DFT results

1. BaSrHgP₂ (space group Cmc2₁): MS-B86bl theoretical band gap 0.65 eV
2. 2H-NbS₂: GW (G0W0@PBE) theoretical band gap 0.00 eV [experimental value: band gap = 0 eV (2H, a metal, no gap)]
3. CaNi₃ (space group R-3m): HSE theoretical band gap 0.00 eV
4. YZr₂Pt₃ (space group P4/mmm): GGA-PBEsol theoretical band gap 0.00 eV
5. NiAuAl2 (space group P3m1): HSE theoretical band gap 0.00 eV
6. Mg₂HgZn₂Se₅ (space group I-4m2), at 2 GPa: HSE theoretical band gap 2.01 eV
7. HfTaCu (space group P4/nmm): HSE theoretical band gap 0.00 eV
8. CdZnSSe (space group R3m), -1.5% uniaxial strain along [0001]: HSE theoretical band gap 1.72 eV [experimental value: Cd0.5Zn0.5S0.5Se0.5 (wurtzite, P63mc): band gap = 2.45 eV (film, 300 K, optical transmission)]
9. BaMnSO (space group P2₁/m), +2% biaxial strain in the (010) plane: r²SCAN theoretical band gap 2.01 eV
10. chalcopyrite MgGeP₂: r²SCAN theoretical band gap 1.74 eV [experimental value: MgGeP2 (sphalerite, F-43m): band gap = 2.0 eV]
11. Ga₂AlN₃ (space group P3m1): GW (G0W0@HSE06) theoretical band gap 4.21 eV [experimental value: Ga2AlN3 (alloy, P63mc): band gap = 4.09 eV (film, photoluminescence peak)]
12. RhNiIn₂ (space group Fm-3m): HSE theoretical band gap 0.00 eV